{"formula": "monoclinic C16H28CuN2O2", "sg": "C2/c", "case": "-2.25% biaxial strain in the (100) plane, other dimensions held", "xc": "r2SCAN+D3(BJ)", "remark": "doubtful", "hole mass (harmonic mean over directions) [m_e]": 5.585}
{"formula": "hexagonal LiAgC2", "sg": "P-6m2", "xc": "MN15-L", "hole mass (harmonic mean over directions) [m_e]": 1.303}
{"formula": "tetragonal Sr2AlBiO6", "sg": "I4/m", "xc": "DFT (r2SCAN)", "remark": "doubtful", "hole mass (harmonic mean over directions) [m_e]": 1.276}
{"formula": "cubic Li4HF3", "sg": "Pm-3m", "case": "-1.5% uniaxial strain along [111]", "xc": "rSCAN", "hole mass (harmonic mean over directions) [m_e]": 2.126}
{"formula": "CdPb3Zn4Se8", "sg": "P3m1", "case": "on the lattice of CdHg3Zn4Se8", "xc": "DFT (PBEsol)", "hole mass (harmonic mean over directions) [m_e]": 1.236}
{"formula": "HfGeSi4N8", "sg": "Pm", "xc": "GLLB-SC", "hole mass (harmonic mean over directions) [m_e]": 1.518}
{"formula": "C28H30O2S2", "sg": "P-1", "case": "at 2 GPa", "xc": "SCC-DFTB+LJ (tight binding)", "remark": "doubtful", "hole mass (harmonic mean over directions) [m_e]": 4.844}
{"formula": "hexagonal tungsten(IV) sulfide (WS2)", "sg": "P-6m2", "case": "at 4.5 GPa", "xc": "r2SCAN+rVV10", "hole mass (harmonic mean over directions) [m_e]": 0.773, "measured": "WS2 (single layer, P63/mmc): hole mass 0.4 m_e (monolayer, film, 110 K, ARPES)"}
{"formula": "monoclinic Zn2CdBe4STe6", "sg": "Cm", "xc": "DFT (PBEsol)", "remark": "doubtful", "hole mass (harmonic mean over directions) [m_e]": 0.316}
{"formula": "trigonal Ga5Al3TeSe7", "sg": "P3m1", "case": "-0.75% biaxial strain in the (0001) plane", "xc": "SCAN", "hole mass (harmonic mean over directions) [m_e]": 0.262}
{"formula": "CsBiTe2", "sg": "R3m", "xc": "DFT (PBEsol)", "remark": "doubtful", "hole mass (harmonic mean over directions) [m_e]": 1.572}
{"formula": "hexagonal lithium rubidium molybdate (RbLiMoO4)", "sg": "P6_3", "xc": "AM05", "remark": "doubtful", "hole mass (harmonic mean over directions) [m_e]": 5.091}
{"formula": "K2TlPO4", "sg": "Imm2", "case": "+1.5% biaxial strain in the (001) plane, other dimensions held", "xc": "DFT (r2SCAN)", "remark": "doubtful", "hole mass (harmonic mean over directions) [m_e]": 1.442}
{"formula": "tetragonal Mg3Sn2ZnO6", "sg": "P4mm", "case": "at 3 GPa", "xc": "r2SCAN+D3(BJ)", "hole mass (harmonic mean over directions) [m_e]": 1.728}
{"formula": "orthorhombic Y5Ga3N8", "sg": "C222", "xc": "DFT (r2SCAN)", "hole mass (harmonic mean over directions) [m_e]": 0.462, "median energy of the optical transitions [eV]": 5.569}
{"formula": "tetragonal Li2TlGaSe4", "sg": "I-42m", "case": "+4.5% shear strain between [001] and [110]", "xc": "DFT (PBEsol)", "hole mass (harmonic mean over directions) [m_e]": 0.310, "energy relative to the unstrained cell [meV/atom]": 2.358, "shear stress [GPa]": 0.677}
{"formula": "C7H8N4Te", "sg": "P21", "case": "-3% biaxial strain in the (010) plane", "xc": "HSE06+D3", "remark": "doubtful", "hole mass (harmonic mean over directions) [m_e]": 5.743}
{"formula": "orthorhombic zinc gallium oxide (ZnGa2O4)", "sg": "Cmcm", "xc": "DFT (r2SCAN)", "hole mass (harmonic mean over directions) [m_e]": 1.413, "median energy of the optical transitions [eV]": 9.878}
{"formula": "trigonal silver gallium disulfide (AgGaS2)", "sg": "P3m1", "case": "+3% uniaxial strain along [11-20], other dimensions held", "xc": "DFT (r2SCAN)", "hole mass (harmonic mean over directions) [m_e]": 0.590, "energy relative to the unstrained cell [meV/atom]": 4.936, "uniaxial stress, positive in tension [GPa]": 2.446}
{"formula": "triclinic C4H20Al4Cl2P2O6", "sg": "P-1", "xc": "DFT (LDA)", "remark": "doubtful", "hole mass (harmonic mean over directions) [m_e]": 2.470}
{"formula": "monoclinic arsenious sulfide (As2S3)", "sg": "P2_1/m", "xc": "r2SCAN+D4", "hole mass (harmonic mean over directions) [m_e]": 0.406, "median energy of the optical transitions [eV]": 2.493}
{"formula": "C7H10O5", "sg": "P21", "case": "at 3 GPa", "xc": "DFT (LDA)", "remark": "doubtful", "hole mass (harmonic mean over directions) [m_e]": 5.715}
{"formula": "tetragonal carbon diselenide (CSe2)", "sg": "P4_2/mnm", "case": "+0.75% shear strain between [110] and [001]", "xc": "rev-vdW-DF2", "remark": "doubtful", "hole mass (harmonic mean over directions) [m_e]": 0.945}
{"formula": "triclinic C6H5FN2", "sg": "P-1", "xc": "r2SCAN+D3(BJ)", "remark": "doubtful", "hole mass (harmonic mean over directions) [m_e]": 4.395}
{"formula": "trigonal Ge2Bi2Te5", "case": "-0.8% biaxial strain in the (0001) plane", "xc": "DFT (LDA)", "hole mass (harmonic mean over directions) [m_e]": 0.048, "energy relative to the unstrained cell [meV/atom]": 0.982, "mean in-plane stress, positive in tension [GPa]": -0.680}
{"formula": "monoclinic Sc3GaAl2N6", "sg": "Cm", "case": "+0.8% uniaxial strain along [001]", "xc": "DFT (r2SCAN)", "hole mass (harmonic mean over directions) [m_e]": 0.636, "energy relative to the unstrained cell [meV/atom]": 0.565, "uniaxial stress, positive in tension [GPa]": 2.068}
{"formula": "Kr", "sg": "Im-3m", "xc": "mTASK", "remark": "doubtful", "hole mass (harmonic mean over directions) [m_e]": 3.997}
{"formula": "monoclinic Ag2ZnSiSe2Te2", "sg": "C2", "case": "+1% uniaxial strain along [100]", "xc": "DFT (r2SCAN)", "remark": "doubtful", "hole mass (harmonic mean over directions) [m_e]": 0.272}
{"formula": "monoclinic elemental selenium (Se)", "sg": "C2/c", "case": "+1% biaxial strain in the (001) plane, other dimensions held", "xc": "r2SCAN+D3(BJ)", "hole mass (harmonic mean over directions) [m_e]": 1.828, "energy relative to the unstrained cell [meV/atom]": 0.447, "mean in-plane stress, positive in tension [GPa]": 0.307, "measured": "unstrained Se (trigonal, P3121): hole mass 1.4 m_e (density-of-states)"}
{"formula": "triclinic BaAg2GeSSe3", "sg": "P1", "xc": "BEEF-vdW", "hole mass (harmonic mean over directions) [m_e]": 0.432}
{"formula": "Na2HgSiSe3Te", "sg": "Cm", "xc": "DFT (r2SCAN)", "hole mass (harmonic mean over directions) [m_e]": 0.852}
{"formula": "cubic Fr2PdF6", "sg": "Fm-3m", "xc": "DFT (r2SCAN)", "hole mass (harmonic mean over directions) [m_e]": 3.605, "shear modulus (Hill average) [GPa]": 6.60, "Young's modulus (Hill average) [GPa]": 17.64, "elastic constant C11 [GPa]": 26.52, "elastic constant C12 [GPa]": 13.59}